According to TASK, Sr2ZnN2 in I4/mmm (+1.5% biaxial strain in the (001) plane) has an effective mass of electrons of 0.59 m_e.
According to SCAN, HfWTiC in P$\bar{6}$m2, hexagonal (remark: doubtful: it includes the strain energy of another functional's geometry) has a formation energy from the elements of -0.20 eV per atom.
According to DFT-LDA, Heusler TiRu$_{2}$Al in Fm$\bar{3}$m, cubic (remark: doubtful: the average over energy may be far from the value at the Fermi level itself, and can even change the other way) has an electronic density of states near the Fermi level (within about 0.2 eV) of 0.887 states/eV per atom.
At the PBEsol+D3(BJ) level, perovskite KMgF3 in Pm-3m (at 6 GPa) shows a calculated smallest direct gap of 8.141 eV.
According to DFT (PBEsol), AlB$_{2}$N$_{2}$P in I$\bar{4}$m2, tetragonal has an isotropic aggregate V$_{S}$ of 7.199 km/s and a Debye temperature from elastic wave velocities of 1124 K.
According to EAM (force field), AlAg in P3m1 (remark: doubtful: it relaxed to a cell whose proportions differ from the given one's by over 8%) has a volume of 16.9 Å³/atom. Measurements on AlAg (R-3m) find a volume of 17.18 Å³/atom (diffraction).
According to DFT (PBE), fluorite-type copper dialuminide in Fm$\bar{3}$m, cubic has a bulk modulus K of 97 GPa. Experimentally, CuAl2 (I4/mcm) has a bulk modulus of 117 GPa (powder, equation of state fit).
At the r2SCAN meta-GGA level, HfBe$_{7}$ in P$\bar{6}$m2, hexagonal (remark: doubtful: it includes the strain energy of another functional's geometry) shows a formation energy from the elements of 0.29 eV per atom.
According to DFT (PBEsol), ZrMoGe2 in R-3m, No. 166 (on the lattice of ZrTaGe2) has a mean nearest-neighbor separation of 2.614 angstrom and a mean Mo-site bond distance (CN = 6) of 2.578 angstrom.
At the PBE0@PBE level, c-silicon shows a calculated energy band gap of 1.73 eV. Measurements on Si (Fd-3m) find a band gap of 1.12 eV (adamantine, 300 K).
According to vdW-DF-C09, cadmium selenide in Fm$\bar{3}$m, cubic has a volume of 22.6 Å³/atom. Experimentally, CdSe (P63mc) has a volume of 28.05 Å³/atom (diffraction).
According to DFT (PBEsol), KO$_{3}$Br in R3m, rhombohedral has an elastic stiffness constant C$_{44}$ of 15.36 GPa, an isotropic Poisson ratio (VRH) of 0.218, a longitudinal sound velocity v$_{l}$ (polycrystalline) of 3.431 km/s, an isotropic aggregate V$_{S}$ of 2.060 km/s and a Debye temperature from elastic wave velocities of 265.8 K.
At the PET-OMAD-S (machine-learned potential) level, HfWAlC in P$\bar{6}$m2, hexagonal shows a lowest ω$_{opt}$(Γ) (< 0 if imaginary) of 57.85 cm-1.
At the PET-OMat-S (machine-learned potential) level, GaAlN$_{2}$ in R$\bar{3}$m, rhombohedral ((11$\bar{2}$0)-plane biaxial strain: -1%) shows an E$_{strain}$ of 3.106 meV atom⁻¹ and an average in-plane stress (tensile positive) of -5.573 GPa.
At the SCAN level, rhombohedral perovskite LAO (at 9 gigapascals) shows a calculated smallest direct gap of 4.451 eV. Measurements on LaAlO3 (R-3c) at ambient pressure find a band gap of 5.6 eV (single crystal, optical measurement).
At the DFT (PBEsol) level, LuTiH$_{4}$ in P4/mmm, tetragonal shows a volume of 8.5 Å³/atom.
According to PET-OMAD-S (machine-learned potential), LiRhAl$_{2}$ in Fm$\bar{3}$m, cubic (remark: without LO-TO splitting) has a highest optical phonon frequency at Γ of 446 cm-1.
According to DFT (PBEsol), RhO2 in P42/mnm has a lowest ω$_{opt}$(Γ) (< 0 if imaginary) of 148.2 cm-1, an ab-plane electron-phonon resistivity at room temperature of 9.445 μΩ cm, a phonon-limited resistivity along the c axis at room temperature of 12.36 μΩ cm, a λ$_{e}$-ph of 0.172 and an electron mean free path at room temperature of 11.93 nm. In the lab, RhO2 (P42/mnm) shows a resistivity of 80 μΩ cm (film, 295 K).
According to GFN1-xTB (tight binding), InGaAlP$_{3}$ in P3m1, trigonal (+0.8% strain applied along the [0001] axis) has a volume of 23.3 Å³/atom.
According to DFT-LDA, ε-hafnium dihydride has an electronic density of states near the Fermi level (within about 0.2 eV) of 0.164 states/eV per atom, a mean Fermi velocity ⟨v$_{F}$⟩ of 5.136 10⁵ m/s, a G$_{VRH}$ of 37.61 GPa, a Hill Young's modulus E$_{H}$ of 104.8 GPa, an elastic stiffness constant C$_{11}$ of 271.1 GPa and an elastic stiffness constant C$_{12}$ of 116.5 GPa.
At the r²SCANh level, KLiTe in P4/nmm (at 4 GPa) shows a calculated smallest direct gap of 4.049 eV.
At the Stillinger-Weber (force field) level, zinc blende ZnSe in F$\bar{4}$3m, cubic (+2% (001) biaxial strain, out-of-plane dimension fixed) shows an E$_{strain}$ of 8.086 meV atom⁻¹ and an average in-plane stress (tensile positive) of 2.822 GPa.
According to DFT (PBEsol), Al$_{4}$PN$_{3}$ in R3m, rhombohedral has a ρ$_{calc}$ of 3.036 g/cm3, a mean nearest-neighbor separation of 1.946 angstrom, a lattice parameter a of 3.218 angstrom, a unit cell dimension c of 33.10 angstrom and a mean N-site bond distance (CN = 4) of 1.933 angstrom.
According to optB86b-vdW, B2 PdCa has a bulk modulus K of 62 GPa.
According to SevenNet-0 (machine-learned potential), Mo$_{3}$Ag in Cmmm, orthorhombic has a lowest ω$_{opt}$(Γ) (< 0 if imaginary) of -26.87 cm-1.
According to PET-OMAD-S (machine-learned potential), Au3Pb in Pm-3m (remark: without LO-TO splitting) has a highest optical phonon frequency at Γ of 110 cm-1.
According to PET-OMAD-S (machine-learned potential), rock-salt PbSe in Fm-3m (+2.25% biaxial strain in the (001) plane) has a volume of 29.6 Å³/atom. Measurements on unstrained PbSe (Fm-3m) find a volume of 28.67 Å³/atom (298 K, diffraction).
According to PET-OMAD-S (machine-learned potential), Ba$_{4}$Se$_{3}$S in Pm$\bar{3}$m, cubic has a bulk modulus K of 40 GPa.
According to PET-OMAD-S (machine-learned potential), half-Heusler ScAuSn in F-43m has a bulk modulus K of 94 GPa.
According to revPBE, γ-molybdenum monocarbide in P$\bar{6}$m2, hexagonal has an electronic density of states near the Fermi level (within about 0.2 eV) of 0.210 states/eV per atom, a mean Fermi velocity ⟨v$_{F}$⟩ of 5.662 10⁵ m/s, a polarization-averaged intraband plasma energy of 4.129 eV, an in-plane Drude plasma frequency of 4.281 eV, a ħω_p,c of 3.807 eV and a direction-averaged ρλ of 16.70 10⁻¹⁶ Ω m².
According to DFT (PBEsol), CuAu-ordered AlGaAs$_{2}$ in P$\bar{4}$m2, tetragonal has a bulk modulus K of 71 GPa.
At the AM05 level, hexagonal LiO in P63/mmc (+1.5% biaxial strain in the (11-20) plane) shows a volume of 8.4 Å³/atom. Experimentally, unstrained LiO (P63/mmc) has a volume of 8.37 Å³/atom (diffraction).